[HSEsol] AlGaSb2 (No. 115): volume = 28 Å³ per atom
[r²SCAN] Ca3O4Y (No. 166): volume = 14 Å³ per atom
[r²SCAN] CoGa8Ni (No. 139): volume = 17 Å³ per atom
[r²SCAN] Ca3N3Os (No. 63): bulk modulus = 96 GPa
[r²SCAN] RuOsSi3 (Pbcn): shear modulus = 132 GPa, Young's modulus = 333 GPa
[r²SCAN+rVV10] B6VW2 (No. 166): energy of formation = -0.5 eV per atom
[r²SCAN] AlGeO6SiTl (No. 88): shear modulus = 24 GPa, Young's modulus = 62 GPa
[r²SCAN] RbHgZnF6 (P42/mmc): net moment = 0.0 μB per atom
[GGA-PBEsol] CoNi4Si8Zn2 (No. 166): energy of formation = -0.4 eV per atom
[HSEsol] In4MgSe7 (No. 4): energy of formation = -0.8 eV per atom
[r²SCAN's bands fitted to HSE06's (with spin-orbit coupling)] AsSiTe (No. 52), temperature: 600, bands: hse06, carriers: electrons, doping: 19: band gap of the bands used, in HSE06 with spin-orbit coupling = 1.56 eV
[r²SCAN+rVV10] (110) CdLi2Si surface (No. 216): work function = 3.1 eV
[r²SCAN] (201) AuSTl surface (No. 64): surface energy = 0.2 J/m²
[r²SCAN] LuSbSe7Y6 (No. 216): shear modulus = 42 GPa, Young's modulus = 105 GPa
[r²SCAN] O18Sn5Ti4 (No. 150): energy of formation = -2.5 eV per atom
[r²SCAN] Na2Si2O5 (sodium disilicate) (No. 4): volume = 13 Å³ per atom [measured: Na2Si2O5 (P21/c): volume = 13.64 Å³/atom (diffraction)]
[the Bethe-Salpeter equation for an X-ray absorption spectrum (on r²SCAN's bands)] NF3 (nitrogen trifluoride) (No. 148): cross-section at the first peak of the F K edge by the Bethe-Salpeter equation = 4.81 Mb
[r²SCAN] GeKNbO6Sr (No. 216): volume = 12 Å³ per atom
[HSE] Ag2O5SiZn2 (No. 5): calculated least direct gap = 2.03 eV
[r²SCAN, from the optical spectrum] VO2(B) (C2/m): plasma energy of the free electrons = 1.51 eV
[r²SCAN] (10-10) C3Nb2Zr surface (No. 194): surface energy = 2.0 J/m²
[r²SCAN] BaBi8O (No. 164): energy of formation = -0.5 eV per atom
[r²SCAN+U] HMoO2 (No. 87): largest atomic moment = 1.61 μB, magnetisation = 0.00 T, lead of parallel spins over the best other order = -29 meV per magnetic atom
[r²SCAN+rVV10] 2H-LiSe2Ta: volume = 18 Å³ per atom